First-principles data

| Crystal | Space group | Method | Remark | Formation energy [eV per atom] | measured |
|---|---|---|---|---|---|
| Nb5Pt3 | Cmmm | r2SCAN+SOC | - | -0.50 | - |
| ordered Ba$_{0.5}$Ca$_{0.5}$Pd$_2$Zn$_2$ | Cmmm, no. 65 | PBEsol | - | -0.47 | - |
| Hf-Nb-Sn compound HfNb$_3$Sn$_2$ | Amm2, no. 38 | MACE-MPA-0 (machine-learned potential) | - | -0.19 | - |
| TaRuCoZn | F-43m | HSE06 | - | -0.30 | - |
| Y3Ru2Au | P4/mmm | r²SCAN | - | -0.58 | - |
| iron gallium boride (Fe$_2$GaB$_2$) | Cmmm, no. 65 | rMS-RPBEl | - | -0.24 | - |
| CoIrMo$_2$Ru$_2$Si$_6$ | Fmm2, no. 42 | LDA | doubtful: it includes the strain energy of another functional's geometry | -0.35 | - |
| Pt5Cu | Cmmm | PBEsol | - | -0.08 | - |
| ordered Hf$_{0.25}$Ti$_{0.75}$GaSb | I4mm, no. 107 | r2SCAN+SOC | - | -0.35 | - |
| W-Rh compound WRh$_4$ | I4/mmm, no. 139 | LDA | - | -0.08 | - |
| iridium nickel silicide (IrNiSi$_4$) | P4/mmm, no. 123 | AM05 | - | -0.55 | - |
| hafnium niobium carbide (HfNbC$_2$) | P4/mmm, no. 123 | LDA | - | -0.87 | - |
| GeS$_4$Zn$_2$ | I-42m, no. 121 | PET-OMat-S (machine-learned potential) | - | -0.60 | - |
| Re3S3SeTe2 | Cm | LDA | doubtful: it includes the strain energy of another functional's geometry | -0.24 | - |
| HfRh2Pt | P4/mmm | MACE-MPA-0 (machine-learned potential) | - | -0.94 | - |
| Ca-Nb-Os-Ga compound CaNbOsGa | F-43m, no. 216 | PBEsol | - | -0.04 | - |
| Zr-Al compound Zr$_2$Al | I4/mcm, no. 140 | PET-OMat-S (machine-learned potential) | - | -0.32 | - |
| magnesium antimonide (MgSb$_2$) | Immm, no. 71 | PBEsol | - | -0.14 | - |
| Nb-Cu compound NbCu$_5$ | Cmmm, no. 65 | r2SCAN+rVV10 | - | 0.11 | - |
| Ta-Ir-Al compound Ta$_2$IrAl$_3$ | P6$_3$/mmc, no. 194 | r2SCAN+rVV10 | - | -0.64 | - |
| Br$_2$Cl$_2$Cs$_2$Pt | Pmm2, no. 25 | HSE06 | - | -1.46 | - |
| CdSSe$_2$Zn$_2$ | Cm, no. 8 | r2SCAN+D3(BJ)-ATM | - | -0.85 | - |
| Ni-Ag-Au compound Ni$_2$AgAu | P2/m, no. 10 | MS-PBEl | - | 0.18 | - |
| Zr-Ta-Hf compound ZrTaHf$_2$ | Fm-3m, no. 225 | HSE06 | doubtful: it includes the strain energy of another functional's geometry | 0.27 | - |
| ordered Sn$_{0.5}$Ge$_{0.5}$ | Cm, no. 8 | PET-MAD-S 1.6 (machine-learned potential) | - | 0.23 | - |
| beryllium zinc selenide (Be$_3$ZnSe$_4$) | Amm2, no. 38 | r2SCAN+SOC | doubtful: it includes the strain energy of another functional's geometry | -0.88 | - |
| Ti-Ag compound Ti$_2$Ag | I4/mmm, no. 139 | AM05 | - | -0.07 | formation enthalpy = -6.901 kJ/mol, or -0.02384 eV/atom (powder, direct synthesis calorimetry) |
| AlB2-type MnB2 | P6/mmm | LDA | - | -0.30 | formation enthalpy = -94.1 kJ/mol (hexagonal, 298.15 K) |
| CaB$_2$O$_4$ (calcium metaborate) | Cccm, no. 66 | SevenNet-l3i5 (machine-learned potential) | - | -2.62 | CaB2O4 (Pbcn): formation enthalpy = -2031 kJ/mol (298 K) |
| LiZnPSe4 | I-4 | rSCAN | - | -0.61 | - |
| GeSe$_3$Sn$_2$ | P3m1, no. 156 | PBEsol | - | -0.37 | - |
| lithium calcium yttrium fluoride (LiCaYF$_6$) | P3, no. 143 | r²SCAN | - | -4.10 | - |